At the DFT-PBE level, InSn in Cmme (biaxial ε_∥ = -3%, (100) plane) shows a computed bandgap energy of 0.0 eV. Measurements on unstrained InSn (phase not stated) find a band gap of 0 eV (a metal, no gap).
According to DFT (r2SCAN), cobalt aluminide in P213 (remark: doubtful: it includes the strain energy of another functional's geometry) has a heat of formation of -0.4 eV atom⁻¹. In the lab, CoAl (Pm-3m) shows a formation enthalpy of -108 kJ/mol.
At the PBEsol+D3(BJ) level, GaAlO3 in R3c (remark: doubtful: it includes the strain energy of another functional's geometry) shows an energy per atom referenced to the R32 atomic arrangement of -6.958 meV per atom.
According to DFT-PBEsol, GeSi2P4 in P21/m (biaxial ε_∥ = +2.4%, (100) plane) has a longest P–neighbour distance in the first coordination sphere of 2.376 Å and a strain perpendicular to the (100) plane of -2.396 %.
At the GW (G0W0 from PBEsol) level, Al3GaAs4 in P-43m (-2.25% biaxial strain in the (111) plane, other dimensions held) shows a computed E_g (direct) of 1.692 eV. In the lab, unstrained Ga0.25Al0.75As (alloy, F-43m) shows a smallest direct gap of 2.42 eV (300 K, Schottky barrier photoresponse).
According to DFT-PBE, HfSn3O8 in Pm has a mass per unit volume of 4.883 g/cm^3, an avg. NN distance r_NN of 1.996 Å, an a of 5.923 Å, a lattice parameter b of 3.995 Å, a unit cell dimension c of 9.522 Å and a lattice parameter β (conventional cell) of 90.54 °.
At the DFT-PBEsol level, strontium nitride chloride in R-3m (biaxially strained by +2% in the (0001) plane, cell otherwise fixed) shows a strain energy E_s of 6.944 meV per atom and an average in-plane normal stress (+ tensile, − compressive) of 2.472 GPa.
According to DFT-PBEsol, Mg3SeTe2 in P3m1 has an arithmetic mean of the Voigt and Reuss shear moduli of 12.48 GPa, a VRH Young's modulus of 33.82 GPa, an elastic tensor component C11 of 59.15 GPa, an elastic tensor component C12 of 30.05 GPa and an elastic tensor component C13 of 26.98 GPa.
According to DFT-PBE, TaNb2C3 in P-6m2 (biaxial ε_∥ = +1.2%, (0001) plane) has an average DOS within approximately ±0.4 eV of the Fermi level of 0.432 states/eV per atom.
At the PBE+D3(BJ) level, zinc germanium nitride in P-6m2 shows a heat of formation of 0.7 eV atom⁻¹.
According to SevenNet-l3i5 (machine-learned potential), Ni4SiGe3 in Pm (at a pressure of 6 GPa) has a volume of 13 Å³ per atom.
According to HSE06@PBE, Sr2ZnWO6 in P21/c (+2% biaxial strain in the (001) plane, other dimensions held) (remark: doubtful: the step to a band edge, which was taken from another method's bands, may not hold here) has a computed bandgap energy of 5.0 eV.
At the AM05 level, cubic LaFeO3 in Pm-3m shows an average DOS within approximately ±0.2 eV of the Fermi level of 0.477 states/eV per atom, a degree of spin polarisation around E_F of -63.06 % and a maximum local spin moment of 2.435 μ_B. Experimentally, LaFeO3 (orthorhombic perovskite, Pnma) has an ordered moment of 3.9 μB (for Fe).
At the MACE-MPA-0 (machine-learned potential) level, Mg3CoF8 in Cmmm (biaxial ε_∥ = -1%, (100) plane) shows a volume of 11 Å³ per atom.
At the rev-vdW-DF2 level, Hf2Si3C4Ge in R3m (biaxial ε_∥ = +3%, (0001) plane) shows an average DOS within approximately ±0.2 eV of the Fermi level of 0.165 states/eV per atom, a strain energy E_s of 23.50 meV per atom and an average in-plane normal stress (+ tensile, − compressive) of 8.694 GPa.
At the DFT-PBE level, Sc7InN8 in Cmmm (remark: doubtful: the gap is so narrow that the bands may be inverted) shows a reciprocal of the direction-averaged inverse hole effective mass of 0.379 m_0.
At the rev-vdW-DF2 level, Ga3B3N5As in P3m1 shows a volume of 10 Å³ per atom.
At the MS2 level, Ta3CN2 in Amm2 (remark: doubtful: the average over energy may be far from the value at the Fermi level itself, and can even change the other way) shows an average DOS within approximately ±0.2 eV of the Fermi level of 0.219 states/eV per atom.
According to DFT-PBEsol, TaSi4C5 in P3m1 has an average DOS within approximately ±0.2 eV of the Fermi level of 0.267 states/eV per atom.
According to LAK, Ru2CTe in Pmn21 (+1.6% biaxial strain in the (001) plane) has an average DOS within approximately ±0.2 eV of the Fermi level of 0.482 states/eV per atom.
At the rSCAN level, niobium nitride in Fm-3m shows a computed bandgap energy of 0.0 eV. Experimentally, it has a band gap of 0 eV (δ, cubic, a metal, no gap).
At the MACE-MPA-0 (machine-learned potential) level, YIn2GaAs4 in Pmm2 shows a volume of 23 Å³ per atom.
At the SevenNet-0 (machine-learned potential) level, YCo5 in P6/mmm (uniaxial strain ∥ [0001]: -2.25%, transverse dimensions constant) shows a strain energy E_s of 5.744 meV per atom and a σ (uniaxial, tension positive) of -6.052 GPa.
At the rigid-ion Morse (force field) level, ilmenite-type MgSnO3 in R-3 (at 3 GPa) shows a volume of 11 Å³ per atom.